Calculated properties

At the GW (G₀W₀@PBEsol) level, trigonal ordered Sn₀.₂₅Si₀.₇₅C (P3m1, No. 156) (biaxially strained by +2.25% in the (0001) plane, cell otherwise fixed) shows a calculated smallest direct gap of 3.439 eV.
According to r2SCAN meta-GGA, orthorhombic MoAg (Cmmm, No. 65) has an E_form of 0.5 eV/atom.
According to r2SCAN meta-GGA, paraelectric SrBi₂Ta₂O₉ (I4/mmm, No. 139) (-3% isotropic strain within the (001) plane) has a lattice strain perpendicular to the (001) planes of 3.273 %.
At the DFT-LDA level, trigonal GaAl₂N₃ (P3m1, No. 156) (P3m1-type order, 17% pairs of dissimilar atoms) shows a lattice constant a of 3.115 Å, a unit cell dimension c of 15.07 Å, a ρ of 4.347 g/cc and an average nearest-neighbor distance of 1.894 Å.
According to PBE+D3, trigonal Ga₆P₅As (P3m1, No. 156) (-1% isotropic strain within the (0001) plane) has a strain energy of 2.610 meV/atom and a mean in-plane normal stress in the tension-positive convention of -1.933 GPa.
According to DFT (PBE), monoclinic ZrSi₅N₈ (Pm, No. 6) (-2.4% isotropic strain within the (100) plane) has a largest N–ligand distance in the first coordination shell of 1.837 Å and a lattice strain perpendicular to the (100) planes of 1.960 %.
According to PET-MAD-S 1.6 (machine-learned potential), CsRbPb2F6 (P4/mmm) has an E_form of -2.7 eV/atom.
At the r2SCAN meta-GGA level, cubic CoGe (P2₁3, No. 198) (in the CoSi lattice) shows an average nearest-neighbor distance of 2.296 Å and a mean distance d_avg of the 13 nearest atoms from the Ge site of 2.518 Å.
At the WC level, BaFCl (P4/nmm) (on the lattice of SrFCl) shows a calculated bandgap energy of 4.9 eV.
According to PET-OMAD-S (machine-learned potential), rhombohedral ordered SnS₁.₅Te₀.₅ (R-3m, No. 166) (uniaxial strain ∥ [11-20]: +2%, transverse dimensions constant) has a strain energy of 1.900 meV/atom and a uniaxial stress σ (positive in tension) of 1.187 GPa.
At the DFT (PBE) level, trigonal In₃Al₃PAs₅ (P3m1, No. 156) shows a V/N of 26 A^3/atom.
At the r2SCAN+D3(BJ) level, CuPt-ordered InSb₀.₅As₀.₅ (remark: doubtful: it includes the strain energy of another functional's geometry) shows an energy relative to the I-42d phase of 17.47 meV/atom.
According to HSEsol, tetragonal ordered AlP₀.₆As₀.₄ (I-4m2, No. 119) (-0.75% isotropic strain within the (110) plane) has a calculated smallest direct gap of 2.131 eV.
At the PET-OMat-S (machine-learned potential) level, HfSiC2 (P3m1) (remark: without LO-TO splitting) shows a top zone-centre optical mode of 774 1/cm.
According to SevenNet-0 (machine-learned potential), tetragonal InYAl₂N₄ (P-42m, No. 111) has a c44 of 66.85 GPa, a Poisson's ratio (Voigt–Reuss–Hill average) of 0.327, a longitudinal sound speed in the polycrystalline material of 6.855 km s⁻¹, a speed of sound (shear waves, polycrystal) of 3.474 km s⁻¹ and a θD from the mean sound velocity of 483.4 K.
According to DFT-LDA, HfTi3O8 (C222) (+2.4% uniaxial strain along [010], other dimensions held) has a me* of 0.67 m0.
According to SevenNet-0 (machine-learned potential), tetragonal LiBeAs (P4/nmm, No. 129) (+2.25% isotropic strain within the (110) plane) has a lowest zone-centre optic mode frequency (negative when imaginary) of 70.98 1/cm.
At the HSE06@PBE level, tetragonal BaPbZr₂O₆ (I4mm, No. 107) (+1% uniaxial strain parallel to [100]) shows a calculated bandgap energy of 5.0 eV.
According to DFT (PBEsol), YSc2Ga3N6 (C2/m) (on the lattice of YSc2In3N6) has an average nearest-neighbor distance of 2.084 Å and a mean distance d_avg of the 6 nearest atoms from the Ga site of 2.327 Å.
According to r2SCAN+rVV10, monoclinic ZrO₂ (P2₁/c, No. 14) has an E_form of -3.8 eV/atom. Measurements on it find a formation enthalpy of -263.04 kcal/mol (α, monoclinic, single crystal, 298.15 K).
According to vdW-DF-C09, Al8P5As2Sb (R3m) has an E_form of -0.5 eV/atom.
According to DFT (PBEsol), tetragonal ordered Mg₀.₅Zn₀.₅Se (P4/mmm, No. 123) (remark: doubtful) has an electronic DOS in a window of about ±0.2 eV centered on the Fermi energy of 0.140 states/eV per atom.
At the DFT (PBEsol) level, In5Cl9 (R-3c) (+2.4% biaxial strain in the (0001) plane) shows a V/N of 28 A^3/atom. As measured, unstrained In5Cl9 (R-3c) has a volume of 28.01 Å³/atom (diffraction).
According to r2SCAN+D3(BJ), orthorhombic Li₄SiO₄ (Cmcm, No. 63) has a calculated smallest direct gap of 6.145 eV.
At the DFT (PBE) level, hexagonal HfWN₂ (P-6, No. 174) (-2.25% isotropic strain within the (0001) plane) shows a V/N of 11 A^3/atom.
According to r2SCAN meta-GGA, trigonal MgCd₂SnO₄ (P3m1, No. 156) (in the MgCd₂ZnO₄ lattice) has an electronic DOS in a window of about ±0.2 eV centered on the Fermi energy of 0.094 states/eV per atom.
According to DFT (PBEsol), cubic Li₂CuSb (F-43m, No. 216) (-1% isotropic strain within the (001) plane) has a ρ of 5.454 g/cc, an average nearest-neighbor distance of 2.701 Å, a minimum first-shell distance around Li of 2.701 Å, a largest Li–ligand distance in the first coordination shell of 2.701 Å and a lattice strain perpendicular to the (001) planes of 1.185 %.
According to r2SCAN+SOC, monoclinic TaW₂Ge₃Si₃ (Cm, No. 8) (remark: doubtful: it includes the strain energy of another functional's geometry) has an E_form of -0.1 eV/atom.
According to DFT (PBE), rhombohedral ScBiFe₂O₆ (R3, No. 146) (at a pressure of 3 GPa) has a largest atomic spin magnetic moment of 3.528 Bohr magnetons.
At the DFT (PBEsol) level, cubic BaF2 (Fm-3m) (remark: without LO-TO splitting) shows a top zone-centre optical mode of 248 1/cm. As measured, it has a highest zone-centre phonon of 240.9 cm⁻¹ (fluorite, single crystal, 300 K, Raman spectroscopy).
According to rVV10, trigonal Sn₄C₉Si₃ (P3m1, No. 156) (+0.8% isotropic strain within the (0001) plane) has a V/N of 14 A^3/atom.
According to DFT (PBE), a sheet of Bi2Sb2SeTe2S3 has a calculated smallest direct gap of 0.719 eV.